- HP1-silicon disulfide, [010] axis strained uniaxially by +2.4%: HSE06+D3 calculated smallest direct gap 4.602 eV
- Rb2SeCl4IBr in I4mm, tetragonal: r2SCANh calculated smallest direct gap 2.882 eV
- Sr2AgCuS4 in C2/m, monoclinic: HSE06 calculated smallest direct gap 1.213 eV
- Mg2Zn3S3Te2 in R3m, rhombohedral, [1-100] axis strained uniaxially by +2%: PBEsol calculated smallest direct gap 0.542 eV
- BiSc3In2N6 in P3m1, trigonal: evGW0@PBEsol calculated smallest direct gap 2.357 eV
- boron nitride (BN) in Fmm2, orthorhombic, sheared by +4.5% between the [001] and [100] axes: HSE06 calculated smallest direct gap 5.920 eV; vs lab value: BN (hexagonal (h-BN), P63/mmc): smallest direct gap 6.45 eV (film, doped, 300 K, photocurrent excitation spectroscopy)
- zinc telluride (ZnTe) in F-43m, cubic, biaxially strained by -1% in the (001) plane: HSE06 calculated smallest direct gap 2.269 eV; vs lab value: unstrained ZnTe (cubic, F-43m): band gap 2.26 eV (300 K)
- Ba3In2O5Se in P4/mmm, tetragonal: GW (G₀W₀@HSE06) calculated smallest direct gap 2.320 eV
- SrMgS2O8 in P-3m1, trigonal: LDA calculated smallest direct gap 5.718 eV
- Hg2Zn3Se5 in R3m, rhombohedral: HSE06 calculated smallest direct gap 0.692 eV
- InGaN2 in R3m: RS-DDH calculated smallest direct gap 1.121 eV; vs lab value: In0.5Ga0.5N (alloy, wurtzite, P63mc): band gap 1.75 eV (film, 295 K, optical absorption)
- Ag2GaAlS4 in I-4, tetragonal: PBEsol0 calculated smallest direct gap 3.286 eV